formula; symmetry; system; functional; remark; result; experiment
trigonal Ga3 P2 Sb1; P3m1; fixed In3P2Sb cell; LDA; -; "mean NN distance 2.535 Å; average nearest-neighbor distance at the 4-coordinate Ga site 2.620 Å"; -
rhombohedral lead zirconate titanate 50/50; R3m; -; r2SCAN0; -; calculated E_gap 5.2 eV; -
FeNi; R-3m; -; PBEsol; -; "theoretical density 8.846 g/cc; mean NN distance 2.470 Å; lattice constant a 2.470 Å; c 12.21 Å; average nearest-neighbor distance at the 12-coordinate Fe site 2.477 Å"; FeNi (tetrataenite, P4/mmm): density = 8.28 g/cm³
BaTl2; P63/mmc; +1.5% biaxial strain in the (0001) plane; MACE-MPA-0 (machine-learned potential); -; volume 36 Å^3/atom; -
SrC2N2S2; C2/c; -; PET-OMat-S (machine-learned potential); -; volume 20 Å^3/atom; volume = 19.12 Å³/atom (diffraction)
RbSnBr3; Pm-3m; +1% biaxial strain in the (111) plane; PET-MAD-S 1.6+D3(BJ) (machine-learned potential); without LO-TO splitting; maximum zone-center phonon frequency (no LO-TO splitting) 68 cm⁻¹; -
TaW3Ag; Cm; -; SevenNet-l3i5 (machine-learned potential); -; volume 17 Å^3/atom; -
lautite (CuAsS); -; under biaxial strain of +1% in the (010) plane; LDA; -; volume 19 Å^3/atom; unstrained CuAsS (Pnma): volume = 19.37 Å³/atom (diffraction)
Co1 I2 Pd5; -; 2D slab; r2SCAN; -; calculated E_gap 0.0 eV; -
Fe2Ni4GeSi; P4/mmm; -1% biaxial strain in the (001) plane; LDA; -; volume 11 Å^3/atom; -
InAl2BP4; P3m1; -; HSE06@PBE; -; calculated minimum direct band gap 0.937 eV; -
As2SeTe2; R-3m; -; PBE+D3(BJ); doubtful: the gap is so narrow that the bands may be inverted; m_h* (harmonic average over directions) 0.088 m₀; -